formula	space group	system	lab value	theory	remark	result
B$_4$P$_3$N	P$\bar{4}$3m	selenium substituting for phosphorus (SeP), 1 out of 12	-	GGA-PBE	-	lattice parameter a 4.360 Å; average nearest-neighbor distance at the 4-coordinate dopant site 2.070 Å; change in cell volume per atom 1.519 %
ordered YTe$_{0.5}$Se$_{0.5}$	R$\bar{3}$m	neutral vacant tellurium site (VTe), 28 atoms per supercell, pure elements as reference	-	GGA-PBE	doubtful: it includes the strain energy of another functional's geometry	E$_f$ 3.13 eV
ordered Hf$_{0.5}$Zr$_{0.5}$O$_2$	P$\bar{4}$m2	neutral vacant oxygen site (VO) (next to 2 Zr), 48-atom supercell	-	HSE06@PBE	-	theoretical max. energy gap near E$_F$ 3.608 eV; theoretical gap between the highest occupied and lowest unoccupied levels 2.095 eV
Bi4S3Te3	-	sheet	-	LAK	-	ionisation energy 5.68 eV
Cu$_2$HfP$_2$ (copper hafnium phosphide)	P$\bar{3}$m1	neutral vacant hafnium site (VHf), 30 atoms per supercell, pure elements as reference	-	r2SCAN meta-GGA	-	E$_f$ 4.43 eV
titania-B(100) surface	-	d$_{slab}$ = 11.8 Å	-	GGA-PBE	-	nearest-neighbor distance averaged over all atoms 1.845 Å; slab thickness between the outermost nuclei 10.14 Å; shortest interatomic contact 1.726 Å
AlGaO$_3$ (aluminum gallium oxide)	R3c	-	AlGaO3 (alloy, R-3c): band gap 6.45 eV (film, XPS energy-loss onset)	HSE06@PBE	-	theoretical band gap E$_g$ 6.00 eV
tetragonal iron(II) telluride	-	sheet, number of layers: 2	-	DFT-LDA	-	total magnetic moment per atom 1.00 μB per atom
ordered W$_{0.5}$Mo$_{0.5}$S$_2$	P$\bar{6}$m2	iron substituting for molybdenum (FeMo), (0001)-oriented, in-plane biaxial strain of +2%, 1 of 4 sites doped	-	PBE+D3(BJ)	doubtful	net spin magnetisation per cell 2.017 μ_B; maximum local spin moment 1.834 μ_B
Si$_5$C$_3$Ge$_2$	Cm	neutral germanium on the silicon site (GeSi) (site 5 of 5), 30 atoms per supercell, pure elements as reference	-	GGA-PBE	-	E$_f$ 0.59 eV
lanthanum ditelluride (LaTe$_2$)	Pma2	(100) face, d$_{slab}$ = 20.3 Å	-	MS2	doubtful: it includes the strain energy of another functional's geometry	specific surface energy 0.66 J m⁻²
V5B2Si	I4/mcm	-	-	DFT-LDA	-	DOS within ~0.4 eV of E$_F$ 0.456 states/eV per atom